Within GGA-PBEsol, PtInAl (F-43m) (biaxially strained by +3.6% in the (001) plane, cell otherwise fixed) is found to have a density of electronic states g(E) within roughly 0.2 eV on either side of the Fermi level of 0.404 states/eV per atom, a mean carrier speed at the Fermi energy of 10.39 10⁵ m/s, a strain-induced change in total energy of 38.36 meV per atom and an average in-plane stress (σ_xx + σ_yy)/2 (tensile > 0) of 8.036 GPa.
Within GGA-PBEsol, GeZrO4 (Cmmm) (+1% strain applied along the [010] axis) is found to have an a-axis lattice constant of 6.543 angstrom, a lattice parameter b of 6.745 angstrom, a lattice parameter c of 3.054 angstrom, a calculated density of 5.615 g/cm^3, an average nearest-neighbor distance ⟨d_NN⟩ of 1.945 angstrom and a shortest Ge–neighbor distance in the first coordination shell of 1.894 angstrom.
Within GFN1-xTB (tight binding), BN (P-6m2) (-1% strain applied along the [11-20] axis) is found to have a softest optical mode frequency at q = 0 (negative if unstable) of 10.68 cm^-1.
Within LDA, Au5PdSn2 (Pmm2) is found to have a softest optical mode frequency at q = 0 (negative if unstable) of 34.22 cm^-1.
GeBi2Sb2S7 (P-3m1) was studied in rev-vdW-DF2, where its electron effective mass m* equals 0.24 m0.
Within LDA, CoCuSb6 (Pmn2_1) (+3% strain applied along the [010] axis) is found to have an average volume per atom of 23.0 Å³ per atom.
In4Ga3AlN8 (Pm) was studied in AM05, where its hole eff. mass (directional harmonic avg.) equals 0.250 m0.
rock-salt ZnO was studied in PBE+U, where its bulk modulus B equals 169 GPa. Experimentally, ZnO (Fm-3m) has a bulk modulus of 191 GPa (powder, 300 K, X-ray P-V-T Birch-Murnaghan fit).